With r²SCAN with the gap of HSE06, with independent particles, we obtain for AlSiS₃ (space group Cmc2₁) (gap: HSE06) a maximum principal long-wavelength index of refraction of 2.57 and a WDD single-effective-oscillator energy E_o of 6.4 eV.

With G0W0@r²SCAN (with r²SCAN's spin-orbit coupling added), we obtain for Cd3Te2S (space group Cmc21) a calculated lowest direct G₀W₀ quasiparticle gap including SOC of 1.74 eV and a calculated offset of the smallest direct gap above the band gap in G0W0 with SOC of 0.00 eV.

Calculations on the CaOs₃PtSb₁₂ (101̄1) surface (space group R3̄) with r²SCAN yield an E_surf of 1.10 J/m^2.

Calculations on B₄As₃P (space group Pmn2₁) with r²SCAN yield a formation energy from the elements of -0.18 eV atom⁻¹.

Calculations on W₄IrC₃ (space group P6̄m2) with r²SCAN yield a TD-DFT reflectivity R at λ = 58.4 nm of 37.7 %, a TD-DFT reflectivity R at λ = 30.4 nm of 0.65 %, a 1/α at 58.4 nm (TDDFT) of 4.7 nm and a 1/α at 30.4 nm (TDDFT) of 15.6 nm.

Calculations on HgZrHSCl (space group P3m1) with r²SCAN+rVV10 yield a theoretical density of 6.02 g/cm3, a ΔE vs. competing phases of 38 meV/atom and a cohesive energy of the solid of 3.92 eV atom⁻¹.

Calculations on H8SiBC4N (space group P-1) with r²SCAN+D4 yield a cell volume per atom of 9.7 Å3/atom.

With AMSET without the carriers' screening of phonons (r²SCAN's bands fitted to HSE06's, with spin-orbit coupling), we obtain for CsCuO (space group Pnma) (temperature: 600, bands: hse06, carriers: holes, doping: 19) a p-type Seebeck coefficient S (10¹⁹ cm⁻³, 600 K, AMSET) of 495 μV K⁻¹, an AMSET-calculated p-type power factor maximized over carrier concentration at 600 K of 5.0 μW/(cm K²), a peak thermoelectric power factor (PF) for holes along the most favorable axis calculated with AMSET at 600 K of 15.4 μW/(cm K²), an AMSET p-type PF_best/PF_worst at 600 K and the optimal doping for the best axis of 1000 and a peak p-type ZT at 600 K with an assumed lattice thermal conductivity of 0.23.

Calculations on TlSrMg₃V₃O₁₂ (space group C2/c) with r²SCAN yield a theoretical density of 4.63 g/cm3, a ΔE vs. competing phases of 3 meV/atom and a cohesive energy of the solid of 5.61 eV atom⁻¹.

With HSE06+D3, we obtain for WTeSe (space group C2/m) a formation energy from the elements of -0.36 eV atom⁻¹.

With r²SCAN+rVV10, we obtain for the hexagonal lithium peroxide (0001) surface (space group P6₃/mmc) an E_surf of 1.12 J/m^2.

Calculations on SnO2 (space group Pnma) with HSE yield a cell volume per atom of 13.2 Å3/atom. Measurements on SnO2 (P42/mnm) find a volume of 11.97 Å³/atom (diffraction).